Simulation summary

| Crystal | Symmetry | System | Method | Calculated band gap [eV] | expt. |
|---|---|---|---|---|---|
| orthorhombic C5 Ge3 Pb4 Si4 | Imm2 | - | SCAN | 0.00 | - |
| triclinic Cd8 Mg2 S1 Se1 Te8 | P1 | - | HSE06 | 1.68 | - |
| hexagonal Hf1 Ni1 P1 | P6<sub>3</sub>/mmc | (11-20) face, 5.5 Å thick film | MS-PBEl | 0.00 | - |
| orthorhombic Ca1 Cu2 Ga4 Y1 | Amm2 | (010) face, 10.6 Å thick film | HSEsol | 0.00 | - |
| BiSBr | P21/m | sheet, 2 layers | HISS | 2.50 | bulk BiSBr (Pnma): band gap = 1.95 eV (experimental value quoted from Springer Materials) |
| tetragonal C1 Li2 N2 | I4/mmm | (100) face, 7.3 Å thick film | PBE0@PBE | 5.23 | - |
| orthorhombic Pb1 Sn2 Te3 | Immm | (010) face, 9.5 Å thick film | SCAN | 0.46 | - |
| orthorhombic Ag2 Au1 | Immm | (100) face, 8.5 Å thick film | HSE06 | 0.00 | - |
| orthorhombic Ga2 In1 Nb4 Pd8 Tl1 | Fmmm | - | HSE06 | 0.00 | - |
| HfZrO4 | I41/amd | - | HSE12s | 5.51 | - |
| Ag2 C1 Sc2 | - | (11-20) thin film, thickness t ≈ 10 Å (ordered-cell indices), Hf substitution at the outermost Sc sites | HSE06 | 0.00 | - |
| Ti4SiC2Sb | P-6m2 | - | HSE12 | 0.00 | - |
| orthorhombic Al1 Fe2 Pt3 | Cmmm | - | HISS | 0.00 | - |
| orthorhombic Be1 Cd1 Se2 | Pmc2<sub>1</sub> | - | HSE12s | 2.58 | - |
| tetragonal Fe8 Mn1 | I4/mmm | (110) face, 5.9 Å thick film | PBEsol | 0.00 | - |
| monoclinic Al4 As2 In1 Sb3 | Cm | - | M05-2X | 2.33 | - |